Within PET-MAD-S 1.6 (machine-learned potential), Ge3S2Se (space group Immm, No. 71) is found to have a formation energy of -0.15 eV/atom.

Sr3Be3SbAs2H3 (space group R3) was studied in DFT (r2SCAN), where its formation energy equals -0.81 eV/atom.

Hg3Zn3Se3STe2 (space group Cm, No. 8) was studied in DFT-PBEsol, where its formation energy equals -0.35 eV/atom.

Mg3BeSe2Te2 (space group R3m, No. 160) was studied in PET-OMat-S+D3(BJ) (machine-learned potential), where its formation energy equals -0.85 eV/atom.

Within DFT (LDA), FeNiSi8 (space group Cmmm, No. 65) (remark: doubtful: it includes the strain energy of another functional's geometry) is found to have a formation energy of -0.25 eV/atom.

Lu2Se3 (space group C2/m, No. 12) was studied in vdW-DF-cx (remark: doubtful: it includes the strain energy of another functional's geometry), where its formation energy equals -1.89 eV/atom.

GaTaO4 (space group C2/m, No. 12) was studied in DFT (LDA) (remark: doubtful: it includes the strain energy of another functional's geometry), where its formation energy equals -2.85 eV/atom.

InGa2AlN2Sb2 (space group Pm, No. 6) was studied in RPA@r2SCAN, where its formation energy equals -0.09 eV/atom.

Within DFT (LDA), ZrTaSi2 (space group Pmc21, No. 26) is found to have a formation energy of -0.73 eV/atom.

KB2NbO6 (space group R-3, No. 148) was studied in r2SCAN+D3(BJ) (remark: doubtful: it includes the strain energy of another functional's geometry), where its formation energy equals -2.70 eV/atom.

HfMoC2 (space group R3m) was studied in BLYP, where its formation energy equals -0.55 eV/atom.

Within hybrid DFT (HSE06), Sr3Hf2PbO9 (space group P-3m1, No. 164) is found to have a formation energy of -2.90 eV/atom.

Within DFT (LDA), Zr4AuAlN2 (space group P-6m2, No. 187) (remark: doubtful: it includes the strain energy of another functional's geometry) is found to have a formation energy of -1.32 eV/atom.

Within r2SCAN-L, CsNaCdS2 (space group I-4m2, No. 119) is found to have a formation energy of -1.14 eV/atom.

Within DFT-PBEsol, CuPdIn (space group C2/m, No. 12) is found to have a formation energy of -0.27 eV/atom.

HfZr2BC (space group C2/c) was studied in PET-OMAD-S (machine-learned potential), where its formation energy equals -0.58 eV/atom.

Ba3Hf2PbO9 (space group P-3m1, No. 164) was studied in r2SCAN+rVV10, where its formation energy equals -3.15 eV/atom.

In the lab, Co2FeSi (Fm-3m) shows a formation enthalpy of -154 kJ/mol (powder, 298 K, high-temperature direct synthesis calorimetry). Co2FeSi (space group Fm-3m, No. 225) was studied in hybrid DFT (HSE06), where its formation energy equals -0.55 eV/atom.

CdHg4SSeTe3 (space group Cm, No. 8) was studied in r2SCAN+D3(BJ)-ATM, where its formation energy equals -0.29 eV/atom.

MgPtPdAl (space group F-43m, No. 216) was studied in DFT-PBEsol, where its formation energy equals -0.89 eV/atom.

Within PET-OMat-S (machine-learned potential), Mn2RhB2 (space group Cmmm, No. 65) is found to have a formation energy of -0.37 eV/atom.

Sc2RhNi (space group P4/mmm, No. 123) was studied in RPA@r2SCAN (remark: doubtful: it includes the strain energy of another functional's geometry), where its formation energy equals -0.74 eV/atom.

Within DFT-PBEsol, YSc4InN6 (space group P-3m1, No. 164) is found to have a formation energy of -1.65 eV/atom.

CsAgS (space group P63/mmc) was studied in DFT (r2SCAN), where its formation energy equals -0.79 eV/atom.

BaAuGa2Si (space group I4mm, No. 107) was studied in DFT-PBEsol, where its formation energy equals -0.54 eV/atom.

Within MS-B86bl, K2ThBr6 (space group P-31m) (remark: doubtful: it includes the strain energy of another functional's geometry) is found to have a formation energy of -1.79 eV/atom.

Within DFT-PBEsol, Be2C3 (space group Pnnm) is found to have a formation energy of 0.34 eV/atom.

Ca3ZnSn2 (space group P4/mmm, No. 123) was studied in SevenNet-l3i5 (machine-learned potential), where its formation energy equals -0.50 eV/atom.

Sr5CaGa4As8 (space group C2, No. 5) was studied in DFT (r2SCAN), where its formation energy equals -1.07 eV/atom.

Within rVV10, In2Ga2SSe3 (space group Pm, No. 6) is found to have a formation energy of -0.54 eV/atom.

In2GeS (space group R-3m) was studied in r2SCAN+SOC, where its formation energy equals -0.20 eV/atom.

Within DFT (r2SCAN), Pb3SnSe3S (space group Cm, No. 8) is found to have a formation energy of -0.61 eV/atom.